Calculated properties

We ran r2SCAN meta-GGA on PbSnTe$_{2}$ (P4/mmm) (-2.25% biaxial strain in the (001) plane, other dimensions held) and found that its strain energy is 14.97 meV/atom and its mean in-plane normal stress in the tension-positive convention is -3.262 GPa.
We ran r2SCAN meta-GGA on LaCoH5 (Immm) (at 4 GPa) and found that its maximum first-shell bond length around hydrogen is 1.880 Å and its ΔV/V is -4.290 %.
When La$_{2}$Y$_{2}$O$_{4}$I$_{3}$Br (I4mm) is calculated with rev-vdW-DF2, the theoretical electronic band gap is 3.36 eV.
When PtTaS$_{2}$Te$_{2}$ (P3m1) is calculated with vdW-DF2, the mean density of states in a window of roughly ±0.2 eV centred on E$_{F}$ is 0.601 states/eV per atom.
When CoAl3 (P63/mmc) (+2.25% uniaxial strain along [0001], other dimensions held) is calculated with DFT (PBEsol), the mean density of states in a window of roughly ±0.2 eV centred on E$_{F}$ is 0.221 states/eV per atom, the strain energy is 6.104 meV/atom and the applied uniaxial stress (σ > 0 for tension) is 6.095 GPa.
We ran HSE06+D3(BJ) on C2H4Sb4 (Cc) and found that its V/N is 18.4 Å3/atom.
We ran HSE06 hybrid DFT on ZnHgSi$_{2}$P$_{4}$ (I$\bar{4}$) (remark: doubtful) and found that its average electron effective mass is 0.33 m_e.
We ran r2SCAN meta-GGA on Sr$_{2}$Pd$_{2}$Al (Fdd2) (+1% biaxial strain in the (001) plane) and found that its mean density of states in a window of roughly ±0.2 eV centred on E$_{F}$ is 0.512 states/eV per atom, its strain energy is 1.397 meV/atom and its mean in-plane normal stress in the tension-positive convention is 0.950 GPa.
When KLaZrSnO$_{6}$ (P$\bar{4}$2$_{1}$m) is calculated with r2SCAN meta-GGA, the volumetric mass density is 5.913 g/cm3, the average nearest-neighbor distance ⟨d$_{NN}$⟩ is 2.177 Å, the cell parameter a is 5.723 Å and the cell length c is 8.298 Å.
We ran MACE-MPA-0 (machine-learned potential) on Ba2ScBiO6 (R-3) and found that its ΔH$_{f}$ is -2.56 eV per atom.
When CrB-type YGe (Cmcm) is calculated with HSE06 hybrid DFT, the mean density of states in a window of roughly ±0.2 eV centred on E$_{F}$ is 0.392 states/eV per atom, the mean Fermi speed is 5.751 10⁵ m/s, the G$_{VRH}$ is 60.77 GPa, the polycrystalline Young's modulus (Hill) is 147.0 GPa, the Poisson's ratio (Voigt–Reuss–Hill average) is 0.210 and the polycrystalline longitudinal sound velocity is 5.285 km s⁻¹.
We ran r2SCAN meta-GGA on Sc$_{3}$Hf$_{2}$N$_{4}$ (R$\bar{3}$m) and found that its mean density of states in a window of roughly ±0.2 eV centred on E$_{F}$ is 0.316 states/eV per atom.
When LuAl$_{2}$CNO (R$\bar{3}$m) is calculated with DFT (PBEsol), the V/N is 11.8 Å3/atom.
When Hf$_{3}$NbO$_{8}$ (P$\bar{4}$m2) (-0.75% biaxial strain in the (001) plane) is calculated with r2SCAN meta-GGA, the strain energy is 2.608 meV/atom and the mean in-plane normal stress in the tension-positive convention is -4.848 GPa.
When BaYSe$_{2}$F (P4/mmm) is calculated with HSE06 hybrid DFT, the elastic modulus C$_{33}$ is 153.1 GPa, the elastic modulus C$_{44}$ is 20.01 GPa, the Poisson's ratio (Voigt–Reuss–Hill average) is 0.262, the polycrystalline longitudinal sound velocity is 4.562 km s⁻¹, the shear sound speed (polycrystalline) is 2.591 km s⁻¹ and the Debye temperature (elastic) is 285.7 K.
When Bi2In2Sb2Te9 (C2/m) is calculated with HSE06+D3(BJ) (remark: doubtful: it includes the strain energy of another functional's geometry), the ΔH$_{f}$ is -0.22 eV per atom.
When HfV2N3 (P21/m) is calculated with MACE-MPA-0 (machine-learned potential), the V/N is 9.9 Å3/atom.
We ran HSE06 hybrid DFT on Ba2UCoO6 (Fm-3m) (remark: doubtful) and found that its theoretical electronic band gap is 2.41 eV.
When InSeI (P3m1) is calculated with HSEsol (remark: doubtful), the hole effective mass (harmonic mean over directions) is 1.114 m_e.
We ran optB88-vdW on C$_{6}$H$_{4}$BrNO$_{3}$ (P2$_{1}$/c) (at 1 GPa) and found that its hole effective mass (harmonic mean over directions) is 1.455 m_e.
We ran DFT (PBEsol) on BaSrLi2S2F2 (P4mm) and found that its lowest q = 0 optical phonon frequency ν$_{opt}$ (minus sign if imaginary) is 90.41 1/cm.
When LaAgO$_{3}$ (Pm$\bar{3}$m) is calculated with r2SCAN meta-GGA, the mean density of states in a window of roughly ±0.2 eV centred on E$_{F}$ is 0.169 states/eV per atom.
When CsCdTlP2 (C2/m) (on the lattice of CsCdInP2) is calculated with r2SCAN meta-GGA, the average nearest-neighbor distance ⟨d$_{NN}$⟩ is 2.784 Å and the average Tl-site bond length (6 nearest neighbors) is 2.989 Å.
We ran r2SCAN meta-GGA on SrO2 (Pnma) (+0.8% biaxial strain in the (001) plane) and found that its V/N is 17.5 Å3/atom. Measurements on unstrained SrO2 (I4/mmm) find a volume of 13.76 Å³/atom (diffraction).